Calculations on ZrSeS2 (space group P21/m) with derived from perturbation theory for the dielectric response (r2SCAN) yield a Δn (in-plane) of 0.090.

With PBEsol, harmonic, we obtain for cesium silver indium chloride double perovskite a lowest zone-centre optic phonon wavenumber calculated with PBEsol (negative when imaginary) of 36 cm⁻¹, a highest Γ-point phonon frequency without LO-TO splitting (PBEsol) of 275 cm⁻¹, a min ω_ph(q) over cell-doubling q (PBEsol, < 0 if imaginary) of 34 cm⁻¹, a most negative imaginary-mode wavenumber calculated with the PBEsol functional (0 if none) of 0 cm⁻¹, an ω_max (PBEsol phonons) of 286 cm⁻¹ and a ⟨ω_ph⟩ from PBEsol of 108 cm⁻¹. Experimentally, it has a highest zone-centre phonon of 298 cm⁻¹ (powder, Raman spectroscopy).

Calculations on MgSc2 (space group I4/mmm) with GGA-PBEsol yield a total magnetic moment per atom of 0.31 μB per atom.

Calculations on SrTeS3 (space group P212121) with r²SCAN yield an atomic volume of 28.1 Å³ per atom.

Calculations on TaLiS2 (space group P21/m) with r²SCAN yield an atomic volume of 16.1 Å³ per atom.

Calculations on ZrNaHO2 (space group P4mm) with r2SCAN+rVV10 yield an ε(0) of 26.1.

With r²SCAN, we obtain for Ni2Ca3Ge3 (space group Cmcm) a spin polarization of the current (negative for minority spin) of 0.0 %, a ħω_p (minimum over directions) of 2.55 eV, a largest principal value of the plasma frequency tensor of 4.57 eV, a resistivity–mean free path product of 17.4 10⁻¹⁶ Ω m², a ρλ figure of merit along the optimum axis of 10.3 10⁻¹⁶ Ω m² and a resistivity–mean free path product along the least favorable axis of 27.6 10⁻¹⁶ Ω m².

With r2SCAN's bands fitted to HSE06's (with spin-orbit coupling), we obtain for La2GeI2 (space group R-3m) (temperature: 300, bands: hse06, carriers: holes, doping: 19) an input bandgap (HSE06+SOC) of 0.61 eV.

Calculations on ZrTi(CN2)N2 (space group P3m1) with r2SCAN+rVV10 yield an E_form of -1.17 eV atom⁻¹.

With a learned potential, Reuss's bound at 300 K, on a structure that the potential relaxed and DFT didn't, we obtain for Pt4PdHo (space group F-43m) a Reuss bulk modulus at room temperature from a machine-learning interatomic potential of 194.8 GPa.

With r²SCAN, we obtain for Nb8TiC8 (space group P-31m) a B of 270 GPa, a rigidity modulus of 181 GPa and an elastic modulus of 443 GPa.

With GGA-PBEsol, we obtain for WRe4N (space group P3m1) an electrical resistivity due to phonon scattering at room temperature along the least resistive direction of 23.40 μΩ-cm, a resistivity anisotropy ρ_max/ρ_min of 4.64 and a resistivity of a square wire of width 8 nm at room temperature of 31.1 μΩ-cm.

Calculations on InHg10Ba3 (space group Immm) with r2SCAN+rVV10 yield a spin polarization of the current (negative for minority spin) of 0.0 %, a root mean square Fermi velocity of 4.72 10⁵ m/s, a ħω_p (minimum over directions) of 2.54 eV, a resistivity–mean free path product of 28.4 10⁻¹⁶ Ω m², a ρλ figure of merit along the optimum axis of 23.3 10⁻¹⁶ Ω m² and a resistivity–mean free path product along the least favorable axis of 37.8 10⁻¹⁶ Ω m².

With rev-vdW-DF2, we obtain for MoTaIn4S4 (space group P-6m2) an E_form of -0.63 eV atom⁻¹.

Calculations on Pt3IrLi4 (space group P-6m2) with phonons alone in PBEsol, at 300 K yield an electron mean free path λ (300 K) of 17.4 nm.

With r²SCAN, we obtain for GaAgGeSe4 (space group I-4) a calculated band gap of 0.66 eV. As measured, Ag0.5Ga0.5Ge0.5Se2 (alloy, I-42d) has a band gap of 2.01 eV (UV-Vis diffuse reflectance).